According to r²SCAN0, Mg₄SSe₂Te (space group #115) (+0.8% uniaxial strain along [110]) has a calculated band gap of 3.80 eV. According to PBEsol, BaIrNiAg (space group R3m) has a volume of 21.9 Å³ per atom. At the PBEsol level, IrTiSi (space group #189) shows an energy of formation of -1.01 eV per atom. At the PBEsol level, Ga₂Sc₂AlN₅ (space group #166) (remark: doubtful) shows a mean lattice thermal conductivity at 300 K of 7.785 W/(m K), a lattice thermal conductivity along the c axis at 300 K of 5.089 W/(m K) and a mean lattice thermal conductivity at 300 K with a single isotope of each element of 7.819 W/(m K). According to r2SCAN, GaIn₃Sc₃N₇ (space group #160) (+0.5% biaxial strain in the (0001) plane) has a volume of 11.7 Å³ per atom. According to r2SCAN, Cu₂ScYO₂Te₂ (space group #99) (on the lattice of YScCu2O2Se2) has a lowest optical phonon at the zone centre (negative if imaginary) of 76.81 cm⁻¹, a mean electronic relative permittivity of 9.334 and a long-wavelength refractive index (mean over directions) of 3.055. At the MACE-MPA-0 (machine-learned potential) level, Au₂BaO₂ (space group #141) (remark: without LO-TO splitting) shows a top optical phonon of 498 cm⁻¹. At the r2SCAN level, Pb₆S₃SeTe₂ (space group #12) (+3.6% shear strain between [010] and [100]) (remark: without LO-TO splitting) shows a top optical phonon of 192 cm⁻¹. According to PBEsol, ZnFeRuTa (space group #44) has a lattice constant a of 4.240 Å, a lattice constant b of 4.241 Å, a lattice constant c of 5.994 Å, a density of 12.42 g/cm³, a mean distance to the nearest neighbour of 2.596 Å and a mean distance from Ru to its 8 nearest neighbours of 2.596 Å. At the PET-MAD-S 1.6 (machine-learned potential) level, HgMg₃S₃Se (space group #8) shows an energy of formation of -1.27 eV per atom. According to SevenNet-0 (machine-learned potential), Sn₂GaMgBa (space group #119) has an energy of formation of -0.48 eV per atom. At the PBEsol level, CuS (space group #186) (remark: without LO-TO splitting) shows a top optical phonon of 333 cm⁻¹. Measurements on CuS (P63/mmc) find a highest zone-centre phonon of 475 cm⁻¹ (film, Raman spectroscopy).